1. Z-phase TaCrN (P4/nmm), (001) plane strained biaxially by +0.75%: AM05 V/N 10.9 Å³ per atom
2. tetragonal PdCuAl2 (P4/mmm): r2SCAN V/N 13.6 Å³ per atom
3. hexagonal Ti4AuInN2 (P-6m2): PBEsol V/N 13.5 Å³ per atom
4. cubic CaYAgGa (F-43m): vdW-DF-C09 V/N 22.9 Å³ per atom
5. tetragonal Si2CGe (P-4m2): SG4 V/N 14.8 Å³ per atom
6. rhombohedral Ta2IrCo3 (R-3m): HSE06 (remark: doubtful: the cells may be in different spin or electronic states, so their differences needn't come from the stated change) V/N 14.1 Å³ per atom
7. Ca2Al4SeS7 (Pm): r2SCAN V/N 22.5 Å³ per atom
8. triclinic Cs3CuF6 (P-1), at p = 4 GPa: r²SCAN+D3(BJ)-ATM V/N 18.6 Å³ per atom
9. MgCd2ZnTe4 (Pmm2): vdW-DF-cx V/N 32.5 Å³ per atom
10. Ni3PtN (Pm-3m): HSE06 V/N 10.6 Å³ per atom
11. orthorhombic CsKAgSb (Ama2): LAK V/N 40.7 Å³ per atom
12. monoclinic Li2PdO3 (C2/m): SevenNet-0 (machine-learned potential) V/N 9.5 Å³ per atom
13. cubic PdGa (Pm-3m): LAK V/N 15.5 Å³ per atom; vs experiment: PdGa (P213): volume = 14.68 Å³/atom (295 K, diffraction)
14. trigonal BaZn2Si2 (P-3m1): PET-OMat-S (machine-learned potential) V/N 24.0 Å³ per atom
15. rhombohedral MgCd5S6 (R3): PBEsol V/N 24.3 Å³ per atom
16. monoclinic B2Al2NAsP2 (C2): HSE06 V/N 13.6 Å³ per atom
17. trigonal CdBr2 (P3m1): r²SCAN+D3(BJ) V/N 29.0 Å³ per atom
18. tetragonal TaAu (P4/nmm): r2SCAN V/N 17.6 Å³ per atom
19. cubic AgSn2 (Fm-3m), (111) plane strained biaxially by -1.6%: r²SCAN+SOC V/N 25.8 Å³ per atom
20. tetragonal HgTe (P4_2/mnm), (001) plane strained biaxially by +1%: r²SCAN+rVV10 V/N 37.4 Å³ per atom; vs experiment: unstrained HgTe (F-43m): volume = 34.01 Å³/atom (diffraction)
21. tetragonal Zr2MoRh (P4/mmm): SevenNet-l3i5 (machine-learned potential) V/N 18.6 Å³ per atom
22. orthorhombic Sc3Se (Cmcm): PET-OMAD-S (machine-learned potential) V/N 20.5 Å³ per atom
23. Bi4SeS3Te2 (Pm): r²SCAN+D3(BJ) V/N 29.4 Å³ per atom
24. tetragonal Hf2TaIr (P4/mmm): r2SCAN V/N 18.5 Å³ per atom